Within DFT-r2SCAN, CsRbPdSe2 (space group C2/m) (C2/m order with 43% unlike pairs) is found to have a mean atomic volume of 31.2 Å³/atom.
Within PET-OMAD-S (machine-learned potential), Zr$_{2}$Ir$_{2}$SnAl (space group P-6m2, No. 187) is found to have a mean atomic volume of 17.4 Å³/atom.
Within HSE06+D3, CO2 (space group P42/mnm) (at 1 GPa) is found to have a mean atomic volume of 13.7 Å³/atom. Measurements on CO2 (Pa-3) at ambient pressure find a volume of 14.82 Å³/atom (150 K, diffraction).
C$_{10}$H$_{8}$Br$_{2}$Fe (space group P2$_{1}$, No. 4) (under 4 GPa) was studied in SCAN+rVV10, where its mean atomic volume equals 9.5 Å³/atom. In the lab, C10H8Br2Fe (P21) at ambient pressure shows a volume of 11.53 Å³/atom (100 K, diffraction).